DFT results

## Ni2CuSn in F-43m
DFT (PBEsol) results
near-Fermi-level density of states (DOS, window half-width ≈ 0.2 eV): 0.547 states/eV per atom
mean Fermi velocity ⟨v_F⟩: 6.237 10⁵ m/s

## rosiaite-type lead metaantimonate, under uniaxial strain of +0.75% in the [1-100] direction
DFT (PBEsol) results
lowest ω_opt(Γ) (< 0 if imaginary): 74.78 1/cm
mean clamped-ion dielectric constant: 4.530
isotropically averaged refractive index n(λ → ∞): 2.128
experiment: unstrained PbSb2O6 (P-31m): refractive index = 2.092 (at 589 nm, in the basal plane, immersion in Cargille liquids)